[BLYP] MgCaTe2 [P4/mmm]: second-order elastic constant C44 = 26.06 GPa, ν_VRH = 0.233, polycrystalline longitudinal sound velocity = 4.297 km s⁻¹, polycrystalline transverse sound velocity = 2.537 km s⁻¹, θ_D from the mean sound velocity = 264.8 K
[HSE06] YAlCO [R-3m]: ρ = 4.502 g cm⁻³, mean nearest-neighbour (NN) spacing = 2.035 Å, unit cell dimension a = 3.452 Å, length of lattice vector c = 30.85 Å, mean Y-site bond distance (CN = 6) = 2.403 Å
[HSE06] LaWO4 [Cmmm], on the lattice of ScWO4: computed VBM–CBM gap = 0.00 eV
[HSE06] Cd4SSe3 [Pmn21], at 3 GPa: unit cell dimension a = 8.457 Å, unit-cell edge length b = 7.324 Å, length of lattice vector c = 6.894 Å, ρ = 5.589 g cm⁻³, mean nearest-neighbour (NN) spacing = 2.549 Å, minimum distance from Cd to its nearest neighbors = 2.510 Å
[r2SCAN+D3(BJ)+SOC] MoZnSb [I4mm]: density of states N(E) averaged over approximately E_F ± 0.2 eV = 0.751 states/eV per atom, average Fermi velocity = 2.730 10⁵ m/s
[r2SCAN+rVV10] Hf3TaP4 [P3m1]: formation energy per atom = -1.27 eV atom⁻¹
[r2SCAN] PtIr2Cu3 [P-6m2]: density of states N(E) averaged over approximately E_F ± 0.2 eV = 1.023 states/eV per atom
[r2SCAN] ZnAlBS4 [I-4]: lowest optical-branch frequency at the BZ center (negative for an imaginary mode) = 125.5 cm^-1, orientationally averaged electronic relative permittivity ε_r,∞ = 5.151, orientationally averaged refractive index in the long-wavelength limit = 2.269, signed birefringence (n_ε − n_ω) = 0.007
[PBEsol] Rb2CdF2I2 [I4/mmm], -0.5% biaxial strain in the (001) plane: static dielectric constant κ = 8.0
[vdW-DF-C09] BaMgIn3 [I-4m2]: density of states N(E) averaged over approximately E_F ± 0.2 eV = 0.320 states/eV per atom
[RS-DDH] pyrite-type GeN2, (001)-plane biaxial strain: +1.5%, cell clamped out of plane: computed smallest direct gap = 3.881 eV
[LDA] RbKCl2 [Fm-3m] (remark: without LO-TO splitting): highest-frequency Γ mode without LO–TO splitting = 149 cm^-1
[r2SCAN] SrPdF6 [R-3]: formation energy per atom = -2.54 eV atom⁻¹
[HSE06] HfTi2C2 [R-3m] (remark: doubtful: it includes the strain energy of another functional's geometry): formation energy per atom = -0.86 eV atom⁻¹
[r2SCAN] CaScRh2 [P4/mmm] (remark: doubtful): density of states N(E) averaged over approximately E_F ± 0.2 eV = 0.388 states/eV per atom, average Fermi velocity = 6.584 10⁵ m/s
[HSE06] Al5AsSb4 [R3m], +1% strain applied along the [1-100] axis: lowest optical-branch frequency at the BZ center (negative for an imaginary mode) = 41.07 cm^-1
[r2SCAN] zinc blende beryllium monosulfide [F-43m], +1% strain applied along the [001] axis (remark: without LO-TO splitting): highest-frequency Γ mode without LO–TO splitting = 553 cm^-1
[PBEsol] Rb2CaCl4 [I4/mmm]: electron effective mass = 0.44 m0
[HSE06+D3] β-gallium monosulfide [P63/mmc], +3% strain applied along the [11-20] axis: lowest optical-branch frequency at the BZ center (negative for an imaginary mode) = 17.63 cm^-1
[r2SCAN] CaZrHf2O7 [C2], +2% biaxial strain in the (001) plane, other dimensions held: computed smallest direct gap = 5.127 eV
[optB88-vdW] Au2AsPSe8 [P1]: volume = 29.6 Å3/atom
[r2SCAN] KTlBa2Br6 [R3]: hole effective mass (harmonic mean over directions) = 8.035 m0
[BLYP] rock-salt SnTe [Fm-3m]: volume = 35.9 Å3/atom; vs experiment: volume 31.45 Å³/atom (diffraction)
[r2SCAN] LaYHgZn [F-43m]: lowest optical-branch frequency at the BZ center (negative for an imaginary mode) = 66.26 cm^-1
[PBEsol] SrCa2O3 [P-3m1]: lowest optical-branch frequency at the BZ center (negative for an imaginary mode) = 118.5 cm^-1, orientationally averaged electronic relative permittivity ε_r,∞ = 3.886, lattice thermal conductivity at 300 K, averaged over x, y and z = 8.419 W/(m·K), phonon thermal conductivity κ_ph in the plane normal to c at 300 K = 8.880 W/(m·K), c-axis component of the lattice thermal conductivity tensor at 300 K = 7.496 W/(m·K), directionally averaged lattice thermal conductivity at 300 K without isotope scattering = 8.489 W/(m·K)
[r2SCAN] elemental barium-I, (001) in-plane biaxial strain of -3%: ρ = 3.600 g cm⁻³, mean nearest-neighbour (NN) spacing = 4.353 Å, minimum distance from Ba to its nearest neighbors = 4.353 Å, longest center-to-vertex distance in the Ba coordination polyhedron = 4.353 Å, perpendicular strain ε_⊥ along the (001) normal = 3.351 %; vs experiment: unstrained Ba (Im-3m): density 3.594 g/cm³ (at STP)
[r2SCAN] InGa2PSb2 [I-4m2]: volume = 27.7 Å3/atom
[HSE06] Mg3ZnO [Pm-3m]: formation energy per atom = -0.91 eV atom⁻¹
[MVS] InAlO3 [R3c], lattice parameters set to BiAlO3 values: computed VBM–CBM gap = 2.97 eV
[MACE-MPA-0 (machine-learned potential)] Ti4BO [P2/m]: volume = 13.1 Å3/atom
[HSE06] L10 AuCu [P4/mmm], +1% strain applied along the [100] axis: lowest optical-branch frequency at the BZ center (negative for an imaginary mode) = 128.3 cm^-1
[HSE06] CsYIn2Br3Cl3 [P1]: computed VBM–CBM gap = 4.22 eV